## Ga3Pt5 (#65)
r2SCAN results
volume: 14.9 Å³/atom
expt.: volume = 14.74 Å³/atom (diffraction)

## AlH6Sm (#166)
HSE06+D3 results
volume: 8.5 Å³/atom

## ordered Mg0.5Cd0.5Se (#33)
HSEsol, of the electrons alone, at long wavelengths results
optical anisotropy Δn: 0.021
index of refraction (n): 2.252

## BaPd2Al5 (P4mm)
r2SCAN results
volume: 20.2 Å³/atom

## Ca2GdO3 (#164)
Boltzmann equation in r2SCAN+rVV10 results
remark: without scattering by electrons or spins; metallic, and in good metals electrons carry most of the heat; the lattice part leaves out scattering by electrons, so may be too high
highest-to-lowest directional ratio of lattice thermal conductivity κ_l at 300 K obtained by solving the BTE with r2SCAN force constants: 1.72
r2SCAN BTE phonon thermal conductivity κ_ph in the direction of poorest heat conduction at 300 K: 8.42 W/mK
direction-averaged lattice contribution to the thermal conductivity at 300 K from Boltzmann transport theory at the r2SCAN level: 12.49 W/mK

## GeRh2Ti (#139)
r2SCAN results
mass density: 9.62 g/cc
E_compound − E_competing phases: -25 meV atom⁻¹
cohesive energy E_c: 5.69 eV atom⁻¹
total DOS at the Fermi energy: 0.28 per eV per atom

## CrGe2NaO6 (#15)
r2SCAN+U results
calculated direct band gap: 3.10 eV

## full-Heusler AlCo2Cr
r2SCAN+DMFT at 600 K with a fixed double counting, paramagnetic, from the conductivity under 0.5 eV results
DMFT plasma frequency from the optical conductivity below 0.5 eV: 3.68 eV

## DyNbO4 (I41/a)
PBE0 results
mass density: 7.19 g/cc
E_compound − E_competing phases: -101 meV atom⁻¹

## LaGaSe2 (R-3m), temperature: 600, bands: hse06, carriers: holes, doping: 19
strained cells' stresses (r2SCAN) results
longitudinal elastic modulus (AMSET input): 64 GPa

## GeSSe (#14)
r2SCAN+D4 results
lattice thermal conductivity along the a axis at 300 K from the Boltzmann transport equation with r2SCAN: 0.97 W/mK
κ_ph(300 K) parallel to b from the Peierls–Boltzmann equation at the r²SCAN level: 2.24 W/mK
c-axis lattice thermal conductivity at 300 K from the Boltzmann transport equation with r2SCAN: 3.94 W/mK
Γ_4ph/Γ_total of heat-carrying phonons at 300 K (r2SCAN, BTE): 12.0 %
r2SCAN BTE mean free path Λ_50 at 50% thermal conductivity accumulation at 300 K: 27.0 nm
mean κ_lat at 300 K with no phonon–isotope scattering (r2SCAN phonon BTE): 2.44 W/mK

## BaCu3O12Sn4 (#204)
HSE06 results
remark: with a line 96% as strong at 508 cm⁻¹
position of the strongest Raman peak (HSE06): 479 cm-1